DFT results

* KBaAs (F-43m): r2SCAN-L volume 39 Å³ per atom
* anti-CdCl2-type yttrium hypocarbide, +0.8% biaxial strain parallel to (0001): BEEF-vdW volume 23 Å³ per atom [lab value: unstrained Y2C (R-3m): volume = 22.71 Å³/atom (diffraction)]